Task: estimate the r²SCAN result for MgAlSiN3 (Cc).
Answer: high-frequency dielectric constant ε_∞ (r2SCAN) 4.12

Task: estimate the r2SCAN+rVV10 result for beryllium nitride (R3m).
Answer: volume 6.8 Å^3/atom
Measurements on Be3N2 (Ia-3) find a volume of 6.75 Å³/atom (diffraction).

Task: estimate the HSE06+D3 result for RbNbSe2 (P63/mmc).
Answer: net magnetic moment μ 0.00 μ_B/atom

Task: estimate the r2SCAN+U result for LiCoF4 (Cc).
Answer: mass density 3.73 g/cm^3

Task: estimate the r2SCAN+rVV10 result for AlICl6 (P21).
Answer: volume 28.4 Å^3/atom
Experimentally, AlICl6 (P21) has a volume of 28.75 Å³/atom (diffraction).

Task: estimate the r²SCAN result for NaInCr4Te8 (F-43m).
Answer: formation energy -0.52 eV atom⁻¹

Q: What does r²SCAN give for Sr2Pd3O4Cl2 (I4/mmm)?
A: The calculated energy gap is 0.00 eV.

Q: What does r²SCAN give for Ni2ZnSe (I4/mmm)?
A: The bulk modulus B_0 is 139 GPa.

Q: What does r²SCAN give for 3R-zirconium dichloride (R3m)?
A: The formation energy is -1.96 eV atom⁻¹.
In the lab, ZrCl2 (phase not stated) shows a formation enthalpy of -120 kcal/mol (single crystal, 298.15 K).

Q: What does r²SCAN give for BaCoS2 (Pmmn)?
A: The formation energy is -1.41 eV atom⁻¹.

Task: estimate the r2SCAN+rVV10 with independent particles and HSE06's gap, where absorption reaches 1 per μm result for Tl2AgAsS4 (I-42m) (gap: HSE06, wavelength: 589, thickness: 500).
Answer: threshold energy hν for an absorption coefficient of 1 per micron 1.96 eV

Task: estimate the GGA-PBE result for orthorhombic lutetium nickelate.
Answer: formation energy -2.14 eV atom⁻¹

Task: estimate the GGA-PBE result for KAgSe (I41/amd).
Answer: net magnetic moment μ 0.00 μ_B/atom

Q: What does rev-vdW-DF2 give for Ti2NCl2 (P-3m1)?
A: The calculated energy gap is 0.00 eV.

Task: estimate the DD-RSH-CAM with spin-orbit coupling result for Be4TeSe3 (I-42m).
Answer: calculated energy gap 3.20 eV

Task: estimate the r²SCAN result for α-ZrNI (Pmmn).
Answer: mass density 5.09 g/cm^3 and ΔE vs. competing phases -139 meV/atom
Experiment gives it a density of 5.31 g/cm³ (FeOCl type, X-ray density, X-ray powder diffraction).

Task: estimate the r²SCAN result for Li14N5 (C2).
Answer: maximum magnetic moment on an individual atom 0.21 Bohr magnetons, volume magnetization μ_0M 0.05 T, absolute DOS spin polarization at E_F 100 % and energy advantage of parallel spin alignment over the best alternative arrangement 5 meV per magnetic atom

Q: What does r²SCAN give for KLa2Pt3As3 (P-6m2)?
A: The net magnetic moment μ is 0.00 μ_B/atom.

Task: estimate the r²SCAN result for lithium nitride hydride (I41/a).
Answer: mass density 1.24 g/cm^3, ΔE vs. competing phases -3 meV/atom and crystal binding energy relative to isolated atoms 2.70 eV atom⁻¹

Q: What does r²SCAN give for U8C7As4 (P2/m)?
A: The mass density is 11.08 g/cm^3, the ΔE vs. competing phases is 32 meV/atom, the crystal binding energy relative to isolated atoms is 6.34 eV atom⁻¹ and the density of states at the Fermi level is 0.34 per eV per atom.

Q: What does r²SCAN give for baddeleyite-type niobium oxynitride?
A: The mass density is 6.35 g/cm^3, the ΔE vs. competing phases is -68 meV/atom and the crystal binding energy relative to isolated atoms is 6.68 eV atom⁻¹.

Task: estimate the r2SCAN+rVV10 result for CsCu2As (Fd-3m).
Answer: net magnetic moment μ 0.00 μ_B/atom

Task: estimate the GGA-PBE result for LiBH4 (Ama2).
Answer: volume 8.6 Å^3/atom

Q: What does GGA-PBEsol give for SmRuSi (P4/nmm)?
A: The energy to promote an f electron to empty band states (Hubbard-I limit) is 5.1 eV.

Q: What does GGA-PBEsol give for AlNb3O6 (P63/mcm)?
A: The mass density is 6.18 g/cm^3.

Task: estimate the HSE result for InI2Br (P1).
Answer: calculated energy gap 2.62 eV

Q: What does r2SCAN+U give for spinel Co2TiO4 (Fd-3m)?
A: The ΔE vs. competing phases is 32 meV/atom.

Task: estimate the r²SCAN result for Bi4O7 (P-1).
Answer: calculated min. direct gap 1.67 eV
Experimentally, it has a band gap of 1.89 eV (optical gap quoted from earlier work).

Q: What does r²SCAN give for Ca2ZrCu4 (R-3m)?
A: The formation energy is -0.11 eV atom⁻¹.

Q: What does GGA-PBE give for lanthanum titanium oxynitride (P212121)?
A: The net magnetic moment μ is 0.00 μ_B/atom.

Q: What does r2SCAN+U give for BaTmFe4O7 (C2)?
A: The mass density is 6.05 g/cm^3 and the ΔE vs. competing phases is 38 meV/atom.

Task: estimate the r2SCANh result for chalcopyrite cadmium germanium phosphide (I-42d).
Answer: calculated min. direct gap 1.79 eV and mass density 4.59 g/cm^3
Measurements on it find a band gap of 1.8 eV and a density of 4.48 g/cm³ (chalcopyrite).